Calculated properties

1. monoclinic As$_5$ITe$_7$ [Cm, monoclinic]: r2SCAN+rVV10 dE_g/dP 48.3 meV/GPa, calculated V(dE_g/dV) -0.95 eV, calculated a$_V$ (lowest direct gap) 0.89 eV, bulk modulus under hydrostatic loading 19.7 GPa
2. triclinic AsIn$_3$Te$_4$Zn [P1, triclinic]: r2SCAN+rVV10 dE_g/dP 49.9 meV/GPa, calculated V(dE_g/dV) -1.75 eV, calculated a$_V$ (lowest direct gap) -1.75 eV, bulk modulus under hydrostatic loading 35.0 GPa
3. chalcopyrite silver gallium sulfide: DFT-r2SCAN dE_g/dP 46.8 meV/GPa, calculated V(dE_g/dV) -3.20 eV, calculated a$_V$ (lowest direct gap) -3.20 eV, bulk modulus under hydrostatic loading 68.4 GPa [measured: bulk modulus 72.2 GPa (average of published measurements)]
4. hematophanite-type BrFe$_3$O$_8$Pb$_4$: r2SCAN+U dE_g/dP 9.1 meV/GPa, calculated V(dE_g/dV) -0.73 eV, calculated a$_V$ (lowest direct gap) -0.73 eV, logarithmic derivative of the magnetic moment with respect to volume 0.06, bulk modulus under hydrostatic loading 80.9 GPa
5. monoclinic As$_2$MnO$_7$ [P2$_1$, monoclinic]: r2SCAN+U dE_g/dP 87.7 meV/GPa, calculated V(dE_g/dV) -5.11 eV, calculated a$_V$ (lowest direct gap) -5.43 eV, logarithmic derivative of the magnetic moment with respect to volume 0.20, bulk modulus under hydrostatic loading 58.3 GPa
6. α-BaO$_8$P$_2$Ti: DFT-r2SCAN dE_g/dP 46.6 meV/GPa, calculated V(dE_g/dV) -2.81 eV, calculated a$_V$ (lowest direct gap) -2.82 eV, bulk modulus under hydrostatic loading 60.3 GPa
7. triclinic F$_{17}$Mn$_{12}$O$_7$ [P1, triclinic]: r2SCAN+U dE_g/dP 14.4 meV/GPa, calculated V(dE_g/dV) -1.44 eV, calculated a$_V$ (lowest direct gap) -1.34 eV, logarithmic derivative of the magnetic moment with respect to volume 0.12, bulk modulus under hydrostatic loading 100 GPa
8. Bi4Ru2O11 [P-1]: DFT-r2SCAN dE_g/dP -13.0 meV/GPa, calculated V(dE_g/dV) 1.32 eV, calculated a$_V$ (lowest direct gap) 1.59 eV, logarithmic derivative of the magnetic moment with respect to volume 0.23, bulk modulus under hydrostatic loading 101 GPa
9. triclinic C$_{22}$H$_{14}$N$_4$O$_4$ [P$\bar{1}$, triclinic]: r2SCAN+rVV10 dE_g/dP -106 meV/GPa, calculated V(dE_g/dV) 1.23 eV, calculated a$_V$ (lowest direct gap) 1.28 eV, bulk modulus under hydrostatic loading 11.6 GPa
10. rhombohedral CaO$_6$S$_2$ [R3, rhombohedral]: r2SCAN+rVV10 dE_g/dP -29.7 meV/GPa, calculated V(dE_g/dV) 0.34 eV, calculated a$_V$ (lowest direct gap) 0.03 eV, bulk modulus under hydrostatic loading 11.4 GPa
11. triclinic C$_{18}$H$_{42}$N$_4$O$_4$ [P$\bar{1}$, triclinic]: r2SCAN+rVV10 dE_g/dP 4.2 meV/GPa, calculated V(dE_g/dV) -0.06 eV, calculated a$_V$ (lowest direct gap) -0.06 eV, bulk modulus under hydrostatic loading 13.5 GPa
12. tetragonal Al$_4$BaBi$_2$O$_{12}$ [I4/m, tetragonal]: DFT-r2SCAN dE_g/dP 34.0 meV/GPa, calculated V(dE_g/dV) -4.86 eV, calculated a$_V$ (lowest direct gap) -4.86 eV, bulk modulus under hydrostatic loading 143 GPa
13. triclinic C$_{14}$H$_{12}$Cl$_2$O$_2$ [P$\bar{1}$, triclinic]: r2SCAN+rVV10 dE_g/dP -185 meV/GPa, calculated V(dE_g/dV) 2.24 eV, calculated a$_V$ (lowest direct gap) 1.02 eV, bulk modulus under hydrostatic loading 12.1 GPa
14. CaB2C6 [Fmm2]: DFT-r2SCAN dE_g/dP -4.4 meV/GPa, calculated V(dE_g/dV) 0.43 eV, calculated a$_V$ (lowest direct gap) 0.43 eV, bulk modulus under hydrostatic loading 97.2 GPa
15. C24H38Cu4I6N4O4 [P-1]: r2SCAN+rVV10 dE_g/dP 95.2 meV/GPa, calculated V(dE_g/dV) -1.20 eV, calculated a$_V$ (lowest direct gap) -1.20 eV, bulk modulus under hydrostatic loading 12.6 GPa
16. Ba6Zn6ZrS14 [I4/mcm]: r2SCAN+rVV10 dE_g/dP -29.2 meV/GPa, calculated V(dE_g/dV) 1.56 eV, calculated a$_V$ (lowest direct gap) 1.55 eV, bulk modulus under hydrostatic loading 53.4 GPa